First-principles data

potassium cobalt fluoride [P4/mmm, no. 123] by HSE06 => largest spin moment on one atom 2.775 μB; vs measured: ordered moment 3.33 μB (powder, for Co, neutron diffraction)
SrCoF4 [I4/mcm] by PBE+U => formation energy -3.3 eV/atom